Formula & Symmetry & Case & Method & Result & measured \\
\hline
Ga2Al2N3Sb & Pm & -0.75% biaxial strain in the (001) plane & r²SCAN & longest distance from N to its first shell of neighbours 1.963 Å & - \\
Ta2W & Fmmm & -0.75% uniaxial strain along [100] & PBEsol+SOC & density of states within about 0.2 eV of the Fermi level 0.923 states/eV per atom; mean Fermi velocity 5.508 10⁵ m/s & - \\
ZnS & P3m1 & - & GGA-PBEsol & volume 19.2 Å³ per atom & ZnS (8-layer polytype, P63mc): volume = 19.71 Å³/atom (diffraction) \\
ordered Cd0.5Zn0.5S0.5Se0.5 & P3m1 & +1.2% biaxial strain in the (0001) plane & Stillinger-Weber (force field) & energy relative to the unstrained cell 2.915 meV/atom; mean in-plane stress, positive in tension 1.631 GPa & - \\
NbVNi6 & C2/m & +2% uniaxial strain along [001], other dimensions held & MACE-MPA-0 (machine-learned potential) & energy relative to the unstrained cell 4.509 meV/atom; uniaxial stress, positive in tension 6.061 GPa & - \\
ordered Sc0.25In0.25Al0.5N & Pm & +2.4% uniaxial strain along [010] & GGA-PBE & longest distance from N to its first shell of neighbours 2.201 Å; mean transverse strain -0.705 % & - \\
MnSe & P63/mmc & -0.5% uniaxial strain along [0001] & r²SCAN & volume 19.7 Å³ per atom & unstrained MnSe (P63mc): volume = 24.70 Å³/atom (diffraction) \\
ordered In0.5Al0.5P0.5Sb0.5 & R3m & - & HSE06 & calculated smallest direct gap 0.690 eV & - \\